compound	space group	experiment	method	result
Be2GaLiO4	No. 121	-	r2SCAN, of the electrons alone, at long wavelengths	birefringence 0.043; refractive index 1.772
SnTe	P63mc	SnTe (Fm-3m): volume = 31.45 Å³/atom (diffraction)	HSEsol	volume 31.8 Å³ per atom